quaternary Heusler CrFeCoGe (space group F-43m)
functional: DFT (LDA)
ΔEf: -0.12 eV atom⁻¹

PbSrSc4O8 (space group P-31m)
functional: LAK
cell volume per atom: 17.0 Å³/atom

TaPt2Se3Te3 (space group Cm), at a pressure of 8 GPa
functional: DFT (LDA)
near-Fermi-level density of states (DOS, window half-width ≈ 0.2 eV): 0.489 states/eV per atom

HfTaW2Si4 (space group Pmmm)
functional: DFT-PBEsol
cell volume per atom: 15.1 Å³/atom

FeCdGe2As4 (space group I-4)
functional: DFT-PBEsol
near-Fermi-level density of states (DOS, window half-width ≈ 0.2 eV): 0.553 states/eV per atom
spin polarization near the Fermi level: -16.48 %
maximum local spin moment: 2.335 Bohr magnetons

indium gallium aluminum telluride InGaAlTe3 (space group Cm), biaxial ε∥ = +0.8%, (001) plane
functional: HSE06+D3
maximum first-shell Te–neighbour separation r_max: 2.850 Å
lattice strain Δd/d0 of the (001) planes: -0.260 %

cubic Laves phase NbCr2, uniaxially strained by -1% along [110]
functional: DFT-PBEsol
cell volume per atom: 13.5 Å³/atom
experiment: unstrained NbCr2 (Fd-3m): volume 14.13 Å³/atom (diffraction)

Cr4AuGeC2 (space group P-6m2)
functional: PBEsol+SOC
near-Fermi-level density of states (DOS, window half-width ≈ 0.2 eV): 0.962 states/eV per atom

beryllium mercury selenide BeHg4Se5 (space group I-4), biaxial ε∥ = -1.6%, (100) plane
functional: PET-OMat-S (machine-learned potential)
cell volume per atom: 27.1 Å³/atom

molybdenum arsenide MoAs2 (space group Cmc21)
functional: DFT-PBEsol
calculated band gap Eg: 0.00 eV
experiment: MoAs2 (C2/m): band gap 0 eV (a metal, no gap)

Sr3Ga3Ge2TaO14 (space group P321), biaxial ε∥ = +1%, (0001) plane
functional: DFT-HSE06
calculated band gap Eg: 5.32 eV

rubidium chromium tin selenide RbCrSnSe4 (space group P1), P1 site ordering, fraction of unlike pairs = 56%
functional: DFT-r2SCAN
cell volume per atom: 29.6 Å³/atom

intermetallic TaRh2 (space group Cmmm)
functional: DFT-PBEsol
near-Fermi-level density of states (DOS, window half-width ≈ 0.2 eV): 0.508 states/eV per atom

strontium bismuth lead oxide SrBi2PbO6 (space group R3)
functional: BEEF-vdW
hole effective mass (harmonic mean over directions): 6.415 m₀
median optical excitation energy: 5.357 eV

sodium manganese oxide NaMnO2 (space group P2/c), uniaxially strained by -0.75% along [001]
functional: DFT-PBEsol
maximum local spin moment: 3.429 Bohr magnetons
elastic strain energy: 0.258 meV/atom
σ (uniaxial, tension positive): -0.814 GPa
experiment: unstrained NaMnO2 (C2/m): ordered moment 2.92 μB (for Mn, neutron powder diffraction)

Ru4Zn3Sn (space group I4/mmm)
functional: SevenNet-0 (machine-learned potential)
ΔEf: -0.04 eV atom⁻¹

vanadium copper telluride V4CuTe8 (space group F-43m)
functional: DFT-r2SCAN
unit-cell parameter a: 10.98 Å
mass per unit volume: 6.454 g cm⁻³
average distance from each atom to its closest neighbor: 2.622 Å

Ni2GeO4 (space group Fd-3m), at 7.5 GPa
functional: DFT-r2SCAN
calculated band gap Eg: 2.16 eV

Co2Pt3 (space group C2/m)
functional: PBEsol+DMFT
largest lasting magnetic moment of any d shell in the paramagnetic regime: 1.286 Bohr magnetons
largest instantaneous d-shell magnetic moment: 1.799 Bohr magnetons
quasi-particle mass in units of the bare band mass: 2.605

V5Se2S2 (space group C2/m), (001) plane strained biaxially by +3.6%, remaining dimensions unchanged
functional: r2SCAN+D3(BJ)
near-Fermi-level density of states (DOS, window half-width ≈ 0.2 eV): 0.723 states/eV per atom

VSn4S6Se4 (space group P3m1)
functional: rVV10
near-Fermi-level density of states (DOS, window half-width ≈ 0.4 eV): 0.280 states/eV per atom
spin polarization near the Fermi level: 61.46 %
maximum local spin moment: 1.382 Bohr magnetons

WRe2S2Se2Te2 (space group P3m1)
functional: mBEEF
remark: doubtful: it includes the strain energy of another functional's geometry
ΔEf: -0.13 eV atom⁻¹

ThSi2-type YSi2, biaxial ε∥ = +3.6%, (001) plane
functional: PET-OMat-S (machine-learned potential)
elastic strain energy: 4.896 meV/atom
mean in-plane normal stress in the tension-positive convention: 0.497 GPa

intermetallic FePdNi (space group Ama2)
functional: PET-OMat-S (machine-learned potential)
min. optical phonon freq. at Γ (imag. as negative): 85.45 cm⁻¹

intermetallic Ba3GaAlSn2 (space group Imm2)
functional: DFT-PBEsol
min. optical phonon freq. at Γ (imag. as negative): 43.89 cm⁻¹

BaCoNi3O8 (space group R-3m)
functional: DFT-PBEsol
compression modulus: 97 GPa

calcium lead bismuth oxide Ca2PbBiO6 (space group R3), biaxial ε∥ = -1%, (10-10) plane
functional: MACE-MPA-0 (machine-learned potential)
elastic strain energy: 1.432 meV/atom
mean in-plane normal stress in the tension-positive convention: -1.547 GPa

cesium sodium chromium fluoride Cs2NaCrF6 (space group Fm-3m)
functional: B1WC
cell volume per atom: 16.1 Å³/atom
experiment: Cs2NaCrF6 (R-3m): volume 17.06 Å³/atom (diffraction)

C10H10Br4 (space group P21/c), at a pressure of 4 GPa
functional: r2SCAN+D3(BJ)
calculated Eg^dir: 2.962 eV

vanadium tin oxide VSnO2 (space group R-3m)
functional: DFT-PBEsol
min. optical phonon freq. at Γ (imag. as negative): 56.36 cm⁻¹

Al5InP2As4 (space group P3m1), uniaxially strained by +2% along [1-100]
functional: DFT-HSE06
unit-cell parameter a: 4.065 Å
lattice parameter c: 19.64 Å
mass per unit volume: 3.660 g cm⁻³
average distance from each atom to its closest neighbor: 2.442 Å
d_min(In–first shell): 2.554 Å
maximum first-shell In–neighbour separation r_max: 2.559 Å

C18H4Cl4N4S4 (space group P-1), at a pressure of 2 GPa
functional: rVV10
remark: doubtful
conduction-band effective mass: 1.35 m₀